Computed values

Formula & Symmetry & Case & observed & Theory & Calculated lowest direct band-gap energy E_dir [eV] \\
\hline
SrNb₂O₆ & P-31m & -1.6% (0001) biaxial strain & unstrained SrNb2O6 (P21/c): band gap 4.18 eV (powder, UV-vis diffuse reflectance absorption edge) & DD-r2SCANH & 6.373 \\
ordered GaP₀.₂As₀.₈ & Imm2 & - & GaP0.2As0.8 (alloy, F-43m): band gap 1.65 eV (300 K, direct, electroreflectance) & r²SCAN & 1.178 \\
ZrMo₂O₈ & C2/m & - & - & HSE06+D3(BJ) & 4.454 \\
K₃AsP₂ & C2/c & -0.8% uniaxial deformation along [100] & - & DD-r2SCANH & 1.439 \\